Calculated properties

## zinc tin antimonide (101)/cadmium tin arsenide (101) interface, coincidence cell 2
r²SCAN+rVV10 results
interface dipole Δ: -0.22 eV

## Ba₂IrO₆Pt (C2/m, monoclinic)
r²SCAN results
size of the spin moment per iridium atom with spin-orbit interaction included: 0.87 μB

## ClCr₂IS₂ (Pmm2, orthorhombic)
r²SCAN + spin-orbit coupling results
magnetocrystalline anisotropy energy: 0.11 meV per magnetic atom

## GeSbSr₄ (C2/c, monoclinic)
r²SCAN results
absolute value of eQV_zz/h at the antimony nucleus: 87.3 MHz
Sb NQR frequency ν_NQR (highest line): 23.5 MHz

## SrAg2GeS4 (I222)
GW (G0W0 from r²SCAN) results
theoretical electronic band gap: 1.74 eV
experimental value: SrAg2GeS4 (tetragonal Ag2BaGeS4 type, I-42m): band gap 1.73 eV (powder, diffuse reflectance)

## ML gallium selenide contacted by antimony(01-12)
r²SCAN+rVV10 results
vertical distance between the monolayer and the surface: 3.524 angstrom

## Ce₂H₄Se (R-3m, rhombohedral)
r²SCAN results
hole effective mass in the ab plane: 8.6 mₑ
hole effective mass along the c axis: 20 mₑ

## Au₃Pd₃Pt₂ (Immm, orthorhombic)
r²SCAN results
electric field gradient Vzz at Pt: -5.31 ×10²¹ V/m²
η of the EFG at Pt: 0.36